{"formula": "K4GaF5", "sg": "P1", "xc": "r2SCAN+rVV10", "calculated Eg^dir [eV]": 4.66}
{"formula": "Rb2Pt3S4", "sg": "Fmmm", "xc": "DFT-HSE06", "calculated Eg^dir [eV]": 2.58}
{"formula": "KLaS4", "sg": "I-42d, #122", "xc": "DFT-HSE06", "calculated Eg^dir [eV]": 3.24}
{"formula": "SrBeGe2S6", "sg": "P1, #1", "xc": "DFT-HSE06", "calculated Eg^dir [eV]": 3.67}
{"formula": "Na2WTcO6", "sg": "P21/m", "xc": "r2SCAN+rVV10", "calculated Eg^dir [eV]": 0.22}
{"formula": "bismuth zinc titanate", "sg": "I4mm, #107", "xc": "DFT-HSE06", "calculated Eg^dir [eV]": 3.78}
{"formula": "CuBS2", "sg": "Pna2_1, #33", "xc": "DFT-PBE", "calculated Eg^dir [eV]": 2.35, "experiment": "CuBS2 (I-42d): optical gap = 3.61 eV (at an unstated temperature, by diffuse reflectance, on a powder)"}
{"formula": "Rb2TlVO4", "sg": "Imm2, #44", "xc": "DFT-HSE06", "calculated Eg^dir [eV]": 4.68}
{"formula": "Na2Co2O5", "sg": "Ccc2", "xc": "r2SCAN+U", "calculated Eg^dir [eV]": 1.78}
{"formula": "CsGaSe2", "sg": "C2/c", "xc": "DFT-HSE06", "calculated Eg^dir [eV]": 3.54}
{"formula": "lithium zinc germanate", "sg": "I-42m, #121", "case": "NM calculation", "xc": "r2SCAN+U", "calculated Eg^dir [eV]": 3.69}
{"formula": "Al2CrSe4", "sg": "C2/m", "xc": "DFT-HSE06", "calculated Eg^dir [eV]": 1.05}
{"formula": "BaBiTeS2", "sg": "C2", "xc": "DFT-HSE06", "calculated Eg^dir [eV]": 0.32}
{"formula": "NaCaAlF6", "sg": "P-6c2, #188", "xc": "DFT-HSE06", "calculated Eg^dir [eV]": 9.28}
{"formula": "cubic perovskite calcium zirconate", "xc": "DFT-HSE06", "calculated Eg^dir [eV]": 5.33}
{"formula": "demicheleite-(I) (bismuth sulfoiodide)", "xc": "DFT-HSE06", "calculated Eg^dir [eV]": 2.59, "experiment": "smallest direct gap = 1.63 eV (room-temperature photoluminescence peak)"}
{"formula": "Mg2MnPCl3", "sg": "P3m1, #156", "xc": "DFT-r2SCAN", "calculated Eg^dir [eV]": 0.78}
{"formula": "OsPS", "sg": "P21/c", "xc": "DFT-HSE06", "calculated Eg^dir [eV]": 2.49}
{"formula": "Ba2BiI", "sg": "R-3m, #166", "xc": "DFT-HSE06", "calculated Eg^dir [eV]": 1.60, "density ρ [g/cc]": 5.32}
{"formula": "La2PdO2S2", "sg": "Immm, #71", "xc": "DFT-HSE06", "calculated Eg^dir [eV]": 2.38, "density ρ [g/cc]": 5.90, "energy above the convex hull of competing phases [meV per atom]": 54}
{"formula": "La2BiO3Br3", "sg": "C2/m", "xc": "DFT-HSE06", "calculated Eg^dir [eV]": 5.11}
{"formula": "half-Heusler VRuSb", "sg": "F-43m, #216", "xc": "DFT-r2SCAN", "calculated Eg^dir [eV]": 1.25}
{"formula": "CsTaSe3", "sg": "Pna2_1, #33", "xc": "DFT-HSE06", "calculated Eg^dir [eV]": 0.49}
{"formula": "LiFe2Cl5", "sg": "I4_1/amd, #141", "xc": "r2SCAN+U+rVV10", "calculated Eg^dir [eV]": 3.16}